{"compound": "PdS2", "space_group": "Pnnm", "observed": "PdS2 (Pbca): formation enthalpy -81.2 kJ/mol, or -0.281 eV/atom (298 K)", "method": "r2SCAN", "heat of formation [eV per atom]": -0.26}
{"compound": "Ba2ZnF6", "space_group": "Cmce", "method": "r2SCAN", "magnetic moment per atom [μB per atom]": 0.00}
{"compound": "Na2ThAs2", "space_group": "P-3m1", "system": "face: (0 0 1)", "method": "r2SCAN", "contribution of {0001} to the surface area of the equilibrium crystal shape (ECS) [%]": 50}
{"compound": "vacancy-ordered double perovskite Cs2SnBr6", "method": "r2SCAN", "hole effective mass in the heaviest direction [m₀]": 1.73, "separation ΔE between the top valence band and the next lower band at the hole band edge [eV]": 0.00, "smallest splitting between the lowest and next conduction bands near the conduction band minimum [eV]": 4.10, "minimum splitting between the top two valence bands near the VBM [eV]": 0.00, "magnitude of the exchange splitting of the conduction band edge [eV]": 0.00, "splitting between the spin-up and spin-down valence band maxima [eV]": 0.00}
{"compound": "SrAl2S4", "space_group": "I-42d", "method": "an estimate of Eu²⁺'s light (r2SCAN+U ΔSCF and a learned potential's force constants)", "estimated Eu²⁺ Stokes shift [eV]": 0.17, "estimated Eu(II) PL linewidth at room temperature [meV]": 163}
{"compound": "Bi2MgTiO6", "space_group": "I4mm", "method": "HSE06", "calculated bandgap [eV]": 2.56}
{"compound": "GaSb (dopant: Be, doping density: 10^20.4/cm³, growth: 700 °C at anion share 0.5)", "method": "HSE (33% exact exchange) defect energies in mass action", "dopant chemical potential relative to saturation [eV]": 0.301}
{"compound": "ThRu2SiP", "space_group": "P4/mmm", "method": "r2SCAN", "V/N [Å^3/atom]": 16.9}
{"compound": "Ga-doped Ge with a doping level of 10^20.08 cm⁻³ and a growth temperature of 825 °C", "method": "VASP (PBEsol with hybrid band edges)", "log₁₀(p/cm⁻³)": 20.08, "acceptor level above the valence band maximum [eV]": 0.00817, "log10 of the number of compensating elementary charges per cm³": 13.26, "dopant chemical potential relative to saturation [eV]": -0.356}
{"compound": "Pr2FeCoSi6", "space_group": "Amm2", "system": "(110) surface, no spin", "method": "r2SCAN", "workfunction [eV]": 3.97}
{"compound": "mixed FSi–SiH dimer structure (ε = +1%)", "method": "PBE", "destabilisation due to strain and steric congestion [eV per dimer]": 0.13, "ionization potential [eV]": 5.46}
{"compound": "Na2NiO2", "space_group": "Immm", "observed": "Na2NiO2 (Cmc21): volume 11.84 Å³/atom (diffraction)", "method": "r2SCAN", "V/N [Å^3/atom]": 12.1}